Compound & Symmetry & Case & measured & Functional & Remark & Result \\
\hline
Ni2B & Fm-3m & (110) surface, 8.5 Å film & - & HSE06 & - & density of states within about 0.2 eV of the Fermi level 0.186 states/eV per atom \\
Sn2Pd3S2 & I213, #199 & - & - & HSE06 & - & density of states within about 0.4 eV of the Fermi level 0.274 states/eV per atom \\
Ba3Sc2BiO9 & P-3m1 & Sr substituting for Ba (site 2 of 2), 1 in 6 & - & r2SCAN+SOC & doubtful: it includes the strain energy of another functional's geometry & substitution energy 0.3 eV \\
CsCl-type TbMg & - & - & a = 3.778 Å (diffraction) & PBEsol & - & lattice constant a 3.764 Å; density 5.705 g/cm³; mean distance to the nearest neighbour 3.260 Å; shortest distance between two atoms 3.260 Å \\
Sr4Au2O & I4/mmm & - & - & HSE06 & - & density of states within about 0.4 eV of the Fermi level 0.326 states/eV per atom \\
Ga2SeS & R3m & neutral Ga-on-S antisite, 28-atom cell, from the pure elements & - & r2SCAN+D3(BJ) & - & defect formation energy 3.6 eV \\
stannite-type HgCu2GeS4 & - & Au incorporated on the Ge sublattice (AuGe), 1/4 substitution & undoped HgCu2GeS4 (high-temperature orthorhombic, Pmn21): band gap 1.6 eV & HSE06 & - & computed widest gap near the Fermi level 0.644 eV; computed gap between filled and empty levels 0.000 eV \\
BaCaO2 & Pnma & Sc substituting for Ba, 1 in 8 & - & PET-OMat-S+D3(BJ) (machine-learned potential) & - & substitution energy -0.1 eV \\
(110)-oriented InSb-IV surface & Cmcm, #63 & 4.3 Å thick film & - & PBEsol & - & mean distance to the nearest neighbour 2.945 Å; distance between the film's outermost nuclei 3.100 Å; shortest distance between two atoms 2.919 Å \\
CrLiSe2 & - & slab cut parallel to the (11-20) plane, ~7 Å thick ({110} of the parent cubic lattice), outermost Li replaced by Cu & - & PBEsol & - & net moment 0.8 μB per atom \\
Y5P4S & I4/m, #87 & - & - & PBEsol & - & energy of formation -1.8 eV per atom \\
BaSnZnSb2 & Cc & neutral Ba vacancy, 30-atom cell & - & EV93 & doubtful & density of states within about 0.4 eV of the Fermi level 0.206 states/eV per atom \\
K2TaRuO6 & Fm-3m & Ti substituting for Ta, 1 in 4 & - & r2SCAN & not the ground state; doubtful: the cells may be in different spin or electronic states, so their differences needn't come from the stated change & lattice constant a 7.857 Å; change in volume per atom -1.185 % \\
Cd2Cu9Ca & - & slab cut parallel to the (100) plane, about 8 Å thick, with mercury in place of the outermost cadmium & - & PBEsol & - & mean distance to the nearest neighbour 2.516 Å; height between the outermost atoms 6.991 Å; distance from a replaced site to the nearest atom of the rest of the film 2.840 Å \\
(11-20)-oriented ZnAg2Sr surface & R-3m, #166 & 4.5 Å thick film & - & BEEF-vdW & doubtful: it includes the strain energy of another functional's geometry & surface energy 0.5 J/m² \\
(010)-oriented ordered Sc2S0.5Te2.5 surface & C2/m, #12 & 7.8 Å thick film & - & PBEsol & - & surface energy 0.6 J/m² \\
ZnCu2Au & Pmm2, #25 & - & - & PBEsol & - & density of states within about 0.4 eV of the Fermi level 0.290 states/eV per atom \\
In4Ag2PdBa & R-3m, #166 & Fe incorporated on the Pd sublattice (FePd), 1/4 substitution & - & r2SCAN & - & lattice constant a 4.679 Å; lattice constant c 31.12 Å; mean distance from the doped site to its 8 nearest neighbours 2.828 Å; change in volume per atom -0.162 % \\
AlFeSi & I4mm, #107 & - & - & PBEsol & - & density of states within about 0.4 eV of the Fermi level 0.400 states/eV per atom; spin polarisation near the Fermi level -14.05 %; largest spin moment on one atom 1.003 μB \\
(001)-oriented NiCa2 surface & Cmcm, #63 & 9.9 Å thick film & - & HISS & doubtful: it includes the strain energy of another functional's geometry & surface energy 0.6 J/m² \\
Al2NiSc & - & slab cut parallel to the (001) plane, about 13 Å thick, with zinc in place of the outermost aluminum & - & PBEsol & - & work function 4.2 eV \\
W2TiMoTe8 & Pmm2 & Sb substituting for Ti, 1 in 4 & - & r2SCAN+rVV10 & - & substitution energy 3.5 eV \\
scheelite-type ReKO4 & - & neutral vacancy on the K sublattice (VK), calculated in a cell of 24 atoms & - & rMS-RPBEl & - & net spin moment of the cell 0.999 μB; largest spin moment on one atom 0.155 μB \\
W4Ti4C5 & R3m, #160 & vanadium incorporated on the Ti sublattice (3-fold site), 1/8 substitution & - & r2SCAN+SOC & - & substitution energy 0.8 eV \\